| Formula | Symmetry | Case | Theory | Remark | Result | experiment |
|---|---|---|---|---|---|---|
| (110) La5Ag3 surface | P4/mmm | 10.6 Å thick film | HSEsol | doubtful: it includes the strain energy of another functional's geometry | E_surf 0.8 J/m² | - |
| CaIn3 | P6_3/mmc | Sc incorporated on the Ca sublattice, 1 out of 6 | DFT (PBEsol) | - | density of states N(E) averaged over approximately EF ± 0.4 eV 0.489 states/eV per atom | - |
| In2Ga4SeS5 | Cm | - | HSE06+D3 | - | lattice constant a 19.41 Å; lattice constant b 3.700 Å; cell parameter along the c axis 9.238 Å; calculated density 4.278 g/cm^3; average distance from each atom to its closest neighbor 2.388 Å; β angle of the conventional unit cell 119.0 deg | - |
| (100) Y4Ga2O surface | I4/mmm | 9.0 Å thick film | DFT (r2SCAN) | - | calculated electronic band gap 0.0 eV | - |
| YZrSe3 | P-1 | neutral Zr-site vacancy, 30 atoms/cell | hybrid DFT (HSE06) | - | density of states N(E) averaged over approximately EF ± 0.4 eV 0.195 states/eV per atom | - |
| NiCuTe | F-43m | (110) surface, 6.1 Å film | DFT (r2SCAN) | doubtful: it includes the strain energy of another functional's geometry | E_surf 0.8 J/m² | - |
| (100) Zn2GaPN4 surface | I-4 | 11.1 Å thick film | DFT-LDA | - | electron affinity χ 5.7 eV | - |
| TaAu2 | Cmmm | - | hybrid DFT (HSE06) | - | density of states N(E) averaged over approximately EF ± 0.4 eV 0.250 states/eV per atom | - |
| (010) SnGe2SeTe2 surface | Cm | 4.2 Å thick film | hybrid DFT (HSE06) | - | calculated minimum vertical band gap 1.254 eV | - |
| InNbO4 | P2/c | Cd substituting for In, 1 in 4 | vdW-DF2 | - | total spin magnetic moment of the cell 1 μB; largest single-site spin moment (m_max) 0.135 μB | - |
| HfTa2MoC3 | R3m | - | DFT (PBEsol) | - | lowest zone-center optical phonon frequency (negative if imaginary) 66.76 cm-1 | - |
| VPd5 | Cmmm | (010) surface, 17.1 Å film | DFT (r2SCAN) | - | E_surf 1.5 J/m² | - |
| Cd2HgSe2Te | Imm2 | As incorporated on the Te sublattice, 1 out of 5 | rev-vdW-DF2 | - | calculated electronic gap between occupied and empty levels 0.000 eV | - |
| Ir2CuZn5 | I4/mmm | neutral Cu-on-Zn antisite defect (next to 4 Ir and 8 Zn), 32 atoms/cell | DFT (PBEsol) | - | density of states N(E) averaged over approximately EF ± 0.4 eV 0.323 states/eV per atom | - |
| SnPbGe6Se6Te2 | Pm | - | DFT (r2SCAN) | - | average electron effective mass 0.21 m₀ | - |
| ZnTe | P4_2/mnm | - | hybrid DFT (HSE06) | - | calculated electronic band gap 2.2 eV | ZnTe (F-43m): band gap = 2.26 eV |